WSSe, sheet | PBEsol | heat of formation -0.5 eV/atom
Zn3InGaO6 (R3m) | LDA (remark: doubtful: it includes the strain energy of another functional's geometry) | heat of formation -1.6 eV/atom
KNbO2S (P4mm) | MACE-MPA-0 (machine-learned potential) | heat of formation -2.0 eV/atom
ordered Sn0.5Si0.5C (Pmm2) | PBEsol | heat of formation 0.7 eV/atom
ScAl2BN4 (P3m1) | r2SCAN+SOC | heat of formation -1.2 eV/atom
alpha-cesium lead triiodide (Pm-3m) | AM05 (remark: doubtful: it includes the strain energy of another functional's geometry) | heat of formation -1.1 eV/atom [measured: CsPbI3 (Pnma): formation enthalpy -538.9 kJ/mol (solution calorimetry in DMSO)]
AgInOS (P3m1) | PBE+D3(BJ) (remark: doubtful: it includes the strain energy of another functional's geometry) | heat of formation -0.5 eV/atom
TiTaRuCu intermetallic (P4mm) | PBEsol | heat of formation -0.2 eV/atom